First-principles data

At the SCAN level, Ti$_2$PtZn in P4/mmm (remark: doubtful: it includes the strain energy of another functional's geometry) shows a formation energy per atom of -0.69 eV per atom.

At the GGA-PBE level, Zr$_5$HfCN$_5$ in P3m1 (remark: doubtful: it includes the strain energy of another functional's geometry) shows a formation energy per atom of -1.69 eV per atom.

According to GGA-PBEsol, copper sulfate in Pmn2$_1$ has a formation energy per atom of -1.07 eV per atom. As measured, CuSO4 (Pnma) has a formation enthalpy of -771.4 kJ/mol (298 K).

According to PBE+D3, In4NPAs2 in R3m (remark: doubtful: it includes the strain energy of another functional's geometry) has a formation energy per atom of -0.03 eV per atom.

At the MACE-MPA-0 (machine-learned potential) level, CoNi4Si10 in C2/m shows a formation energy per atom of -0.39 eV per atom.

At the SevenNet-l3i5 (machine-learned potential) level, K2AgF4 in C2/m shows a formation energy per atom of -2.13 eV per atom.

At the GGA-PBE level, CuZr in Cm (remark: doubtful: it includes the strain energy of another functional's geometry) shows a formation energy per atom of -0.14 eV per atom.

At the rev-vdW-DF2 level, Ge2Sb2Se2Te3 in Cm (remark: doubtful: it includes the strain energy of another functional's geometry) shows a formation energy per atom of -0.11 eV per atom.

According to GGA-PBE, In$_4$BrSe$_2$S in Cm has a formation energy per atom of -0.39 eV per atom.

At the GGA-PBEsol level, FeCoNi in I4mm (remark: doubtful: it includes the strain energy of another functional's geometry) shows a formation energy per atom of 0.08 eV per atom.

At the MACE-MPA-0 (machine-learned potential) level, InAu$_2$PbSn$_2$ in R3m shows a formation energy per atom of -0.15 eV per atom.

At the rev-vdW-DF2 level, Mn$_2$AsCl in P4mm (remark: not the ground state) shows a formation energy per atom of -0.06 eV per atom.

At the GGA-PBEsol level, BAlAsSb in R3m shows a formation energy per atom of 0.06 eV per atom.

According to r2SCAN+rVV10, Al$_3$B$_5$N$_8$ in Pmm2 (remark: doubtful: it includes the strain energy of another functional's geometry) has a formation energy per atom of -1.05 eV per atom.

According to GGA-PBEsol, copper thiophosphate in Pc has a formation energy per atom of -0.20 eV per atom.

At the GGA-PBE level, tin carbide in P6$_3$mc (initial space group P63mc, form 2) shows a formation energy per atom of 0.75 eV per atom.

According to GGA-PBE, MoReC2Te2 in P2/m (remark: doubtful: it includes the strain energy of another functional's geometry) has a formation energy per atom of 0.81 eV per atom.

At the GGA-PBE level, CuIn2SbS2 in I-4m2 shows a formation energy per atom of -0.27 eV per atom.

According to GGA-PBEsol, Sr$_3$Zr$_2$O$_7$ in I4/mmm (remark: doubtful: it includes the strain energy of another functional's geometry) has a formation energy per atom of -3.27 eV per atom.

At the PBE+D3(BJ) level, LuS in P63/mmc shows a formation energy per atom of -1.97 eV per atom. Measurements on LuS (Fm-3m) find a formation enthalpy of -416.6 kJ/mol (powder, 298 K, Knudsen effusion mass spectrometry with Gibbs-Duhem integration).

According to LDA, WVSiN in Pmm2 (remark: doubtful) has a formation energy per atom of -0.53 eV per atom.

At the RPBE level, HfTi3Si2Ge2 in Pm (remark: doubtful: it includes the strain energy of another functional's geometry) shows a formation energy per atom of -0.64 eV per atom.

At the PET-OMAD-S (machine-learned potential) level, In$_6$AlN$_7$ in I-4m2 shows a formation energy per atom of -0.19 eV per atom.

According to WC, yttrium scandate in Imma (remark: doubtful: it includes the strain energy of another functional's geometry) has a formation energy per atom of -3.78 eV per atom.

At the PBE+D3(BJ) level, IrPtO4 in P-3m1 shows a formation energy per atom of -0.49 eV per atom.

According to MACE-MPA-0 (machine-learned potential), PtCo$_2$Ni in P4/mmm has a formation energy per atom of -0.06 eV per atom.

According to LDA, ordered TiS$_{0.5}$Se$_{1.5}$ in P3m1 (remark: doubtful: it includes the strain energy of another functional's geometry) has a formation energy per atom of -1.09 eV per atom.

According to GGA-PBEsol, HfPb5C3Ge3 in P3m1 has a formation energy per atom of 0.96 eV per atom.

At the GGA-PBEsol level, Pb$_2$GeSiO$_8$ in P-4m2 shows a formation energy per atom of -1.24 eV per atom.

At the PET-OMAD-S (machine-learned potential) level, Ca$_2$GaSb in Amm2 shows a formation energy per atom of -0.74 eV per atom.

At the PET-OMat-S (machine-learned potential) level, MgP$_2$H$_8$ in P-3m1 (remark: doubtful: it includes the strain energy of another functional's geometry) shows a formation energy per atom of 0.39 eV per atom.

According to r²SCAN, ordered HgS$_{0.5}$Se$_{0.5}$ in P3m1 (remark: doubtful: it includes the strain energy of another functional's geometry) has a formation energy per atom of -0.20 eV per atom.